First-principles data

Task: estimate the PBEsol result for Pb₂GeSe₃ [P3m1] (P3m1-type order, 33% pairs of dissimilar atoms) (remark: doubtful: the cells may differ in a second way, such as a distortion that only some of them made, so their differences needn't come from the stated change).
Answer: energy relative to the P-3m1 ordering with 33% unlike pairs 0.094 meV per atom

Task: estimate the LDA result for zinc-blende ScN [F-43m].
Answer: volume per atom 13.8 Å^3/atom
In the lab, ScN (Fm-3m) shows a volume of 10.94 Å³/atom (diffraction).

Q: What does PBEsol give for K₄MoCO₆ [C2]?
A: The average distance from the Mo site to its 3 nearest neighbors is 1.879 Å.

Task: estimate the PBEsol result for Ba2AlTaO6 [P4/mmm] (-2% biaxial strain in the (001) plane) (remark: doubtful).
Answer: harmonic average of the effective mass of holes over crystal directions 1.380 mₑ